Simulation summary

DFT-r2SCAN run on Ti₂VAu [P4₂/mmc, tetragonal] finished: D(E) averaged from about 0.2 eV below to about 0.2 eV above EF = 0.767 states/eV per atom
DFT-PBEsol run on Cu₂CaGeTe₄ [I4̄2m, tetragonal] finished: ΔEf = -0.3 eV/atom
DFT-HSE06 run on GaAl₃P₂As₂ [Cmm2, orthorhombic] finished: volume per atom = 22 Å³ per atom
mBEEF run on InAl₂As₂Sb [Cm, monoclinic], at the lattice parameters of InAl₂P₂Sb finished: harmonic mean of the directional hole effective masses = 0.221 m0
DFT-PBEsol run on Cs₂SO₃ [P3̄m1, trigonal] (remark: without LO-TO splitting) finished: highest phonon wavenumber at q = 0 (without LO–TO splitting) = 920 cm^-1
DFT-PBEsol run on NiCo [Pmma, orthorhombic], at p = 9 GPa finished: D(E) averaged from about 0.4 eV below to about 0.4 eV above EF = 1.064 states/eV per atom, spin polarization around the Fermi energy = -69.64 %, largest on-site spin moment = 1.659 μB; vs experimental value: NiCo (Fm-3m) at ambient pressure: ordered moment = 1.8 μB (for Co, neutron diffraction)
WC run on CrTiSiC3 [P3m1] finished: magnetization M = 0.3 μB per atom
PET-MAD-S 1.6 (machine-learned potential) run on Ag₃SeH [Pm3̄m, cubic] finished: lowest optical phonon frequency at Γ (imaginary shown as negative) = -41.35 cm^-1
DFT-PBEsol run on Ti₂TaNbCo₄Al₄ [Cm, monoclinic], +3% (001) biaxial strain finished: volume per atom = 14 Å³ per atom
SCAN run on Ca₂AgHgAs₂ [P6̄m2, hexagonal] finished: D(E) averaged from about 0.2 eV below to about 0.2 eV above EF = 0.218 states/eV per atom
DFT-PBEsol run on GeSi3O8 [P2/m] finished: calculated direct band gap = 3.690 eV
RPA@r2SCAN run on AlRu₂MoN₄ [P3m1, trigonal] finished: ΔEf = 0.2 eV/atom
SevenNet-0 (machine-learned potential) run on LaNiO₃ [R3̄c, rhombohedral] finished: volume per atom = 12 Å³ per atom; vs experimental value: volume = 11.30 Å³/atom (diffraction)
rVV10 run on Mn₂MoSeTe₅ [Cm, monoclinic] (remark: doubtful) finished: volume per atom = 25 Å³ per atom
DFT-PBEsol run on MgPd2Si2 [Cmcm] finished: ΔEf = -0.6 eV/atom
AM05 run on Ba₃LaZn₄ [P4/mmm, tetragonal] (remark: doubtful: it includes the strain energy of another functional's geometry) finished: ΔEf = -0.1 eV/atom
DD-RSH-CAM run on RbPbI₃ [R3̄c, rhombohedral] finished: calculated direct band gap = 2.885 eV
DFT-PBEsol run on TaW₂Mo₈ [C2/m, monoclinic] finished: ΔEf = -0.1 eV/atom
DFT-r2SCAN run on La3LuBiSb3 [Amm2] finished: ΔEf = -1.4 eV/atom
DFT-PBEsol run on Ba₂SrSn₂O₇ [I4/mmm, tetragonal], at p = 10 GPa (remark: doubtful) finished: harmonic mean of the directional hole effective masses = 2.347 m0
DFT-r2SCAN run on Ti₂TaNbNi₂Ga₁₀ [I4/mmm, tetragonal] (remark: doubtful: it includes the strain energy of another functional's geometry) finished: ΔEf = -0.2 eV/atom
DSH run on NaH₂I [P2₁/m, monoclinic] finished: calculated band gap = 7.2 eV
r2SCAN+D3(BJ) run on Ba₆GaBiSb [P6̄, hexagonal] finished: D(E) averaged from about 0.2 eV below to about 0.2 eV above EF = 1.003 states/eV per atom
DFT-r2SCAN run on ZnHg₂SSe₂ [P3m1, trigonal] finished: volume per atom = 21 Å³ per atom
PET-OMAD-S+D3(BJ) (machine-learned potential) run on Ga₂STe₂ [Imm2, orthorhombic], -1.5% (100) biaxial strain finished: volume per atom = 25 Å³ per atom
RS-DDH run on Cs₂InF₅ [P4/mmm, tetragonal], -0.75% (001) biaxial strain finished: calculated direct band gap = 9.801 eV
DFT-HSE06 run on HfSc2Zn3 [P4/mmm] finished: volume per atom = 19 Å³ per atom
DFT (LDA) run on NbNi₅ [F4̄3m, cubic] (remark: doubtful: it includes the strain energy of another functional's geometry) finished: ΔEf = -0.2 eV/atom
mBEEF run on Ba₂FeTaO₆ [P4/mmm, tetragonal] (remark: not the ground state) finished: volume per atom = 14 Å³ per atom
MN15-L run on hexagonal WC [P-6m2], -1.2% uniaxial strain along [1-100] finished: D(E) averaged from about 0.2 eV below to about 0.2 eV above EF = 0.123 states/eV per atom
DFT-r2SCAN run on Ba₂HgP₂ [Cmc2₁, orthorhombic] finished: volume per atom = 31 Å³ per atom
DFT-PBEsol run on ordered ScSi₁.₂₅Ge₀.₇₅ [Cm, monoclinic] (remark: without LO-TO splitting) finished: highest phonon wavenumber at q = 0 (without LO–TO splitting) = 387 cm^-1